Computed values

formula	symmetry	case	method	remark	result	experiment
ThSb	Pm-3m	(110) surface, 8.1 Å film	r²SCAN+SOC	-	vacuum work function 3.53 eV	-
AlP$_3$(10$\bar{1}$1)	No. 166	10.2 Å thick film	HSE12	doubtful: it includes the strain energy of another functional's geometry	E$_{surf}$ 0.50 J m⁻²	-
CuMgBaAs$_2$(100)	No. 119	8.4 Å thick film	DFT (r2SCAN)	-	N(E) within ~0.2 eV of E$_F$ 0.242 states/eV per atom	-
In$_6$Ag$_6$Ba	No. 12	neutral Ba-on-In antisite (site 3 of 3), 26-atom simulation cell, with respect to the elemental phases	PET-OMAD-S (machine-learned potential)	-	ΔE$_f$ 0.87 eV	-
Al$_4$Fe$_8$U	No. 139	Co dopant on a Fe site (site 2 of 2), dopant: Co, 12.5%	rVV10	doubtful	N(E) within ~0.4 eV of E$_F$ 1.044 states/eV per atom; near-E$_F$ spin polarization -14.29 %; largest local magnetic moment (spin contribution) 1.741 μ_B	-
sodium monouranate (Na$_2$UO$_4$)	No. 55	-	DFT (r2SCAN)	-	volume 13.8 A^3/atom	Na2UO4 (Pccn): volume 14.49 Å³/atom (diffraction)
ZnCoRhTa	No. 119	neutral vacant Ta site, 32-atom simulation cell, with respect to the elemental phases	r²SCAN+rVV10	-	ΔE$_f$ 3.62 eV	-
Li2ZnGeS4	Pc	Sb substituting for Ge, 1 in 4	DFT-LDA	-	total magnetization of the cell 1 μ_B; largest local magnetic moment (spin contribution) 0.123 μ_B	-